First-principles data

At the DFT (r2SCAN) level, the (10-12) SrAcIn surface in No. 194 shows an E_vac − EF of 2.93 eV.

At the hybrid DFT (HSE06) level, zinc cyanamide in No. 122 shows an atomic volume of 13.4 Å3/atom. As measured, ZnCN2 (I-42d) has a volume of 13.16 Å³/atom (293 K, diffraction).

At the the study of a defect (r2SCAN, against HSE06's band edges) level, an argon interstitial in Al2Ge2O7 in No. 15 shows a defect formation energy for a midgap Fermi level, minimized over the allowed atomic chemical potentials of 3.25 eV and a ΔEf of the interstitial (EF at mid-gap, μ of the pure element) of 3.25 eV.

At the DFT (r2SCAN) level, Nb5C4 in No. 87 shows a mass per unit volume of 7.66 g cm⁻³, a cohesive energy per atom of 7.62 eV atom⁻¹ and a total density of states (TDOS) at EF of 0.365 per eV per atom.

According to the study of doping limits (r2SCAN+rVV10, against HSE06's band edges), SrAg2SnSe4 in No. 23 has an n-type doping limit below the CBM of 0.76 eV and an E_pin(p-type) − E_VBM of -0.94 eV.

According to a fit to the RPA's screening (on r2SCAN's bands), Sr2CaWO6 in No. 14 has a range-separation parameter of the model dielectric function of 1.40 Å⁻¹.

At the DFT (r2SCAN) level, a neutral O vacancy in Ca3(BO3)P in P63/mmc (O-rich) shows a formation energy E_f of 6.47 eV.

At the DFT (r2SCAN) level, Ta2Mo in I4/mmm shows a rigidity modulus of 58 GPa and an E of 160 GPa.

According to DFT (r2SCAN), Ni3Ga2TiO8 in No. 166 has a calculated band-gap energy of 1.50 eV.

According to hybrid DFT (HSE06), CBrF3 in Cmc21 has a calculated band-gap energy of 6.36 eV.

According to r2SCAN+U (on a learned potential's structures, which DFT didn't relax again where its forces were small, with any size correction from that potential's own relaxations), Cs2Cu3NiF10 in No. 2 (remark: here with no correction for the supercell's size) has a fluorine vacancy migration energy for three-dimensional diffusion of 0.841 eV.

According to DFT (r2SCAN), Ta12MoO33 in No. 5 (remark: no self-trapped carrier was found) has a self-trapping energy EST for electrons of 0.00 eV.